How well do first-principles methods describe Na6(SO4)2ClF (Fm-3m)?

Density: calculated: HSE 2.48 g/cm³; GGA-PBEsol 2.497 g/cm³; r²SCAN 2.53 g/cm³ | expt.: 2.5 g/cm³ (sulphohalite); 2.51 g/cm³ (sulfohalite)
Lattice constant a: calculated: GGA-PBEsol 10.08 Å | expt.: 10.1 Å (sulfohalite, powder X-ray diffraction); 10.065 Å (sulphohalite); 10.071 Å (diffraction)
Volume: calculated: r²SCAN 14.04 Å³/atom; HSE 14.31 Å³/atom; SevenNet-l3i5 (machine-learned potential) 14.75 Å³/atom; PBE+D4 14.3 Å³/atom; GGA-PBEsol 14.21 Å³/atom | expt.: 14.19 Å³/atom (diffraction)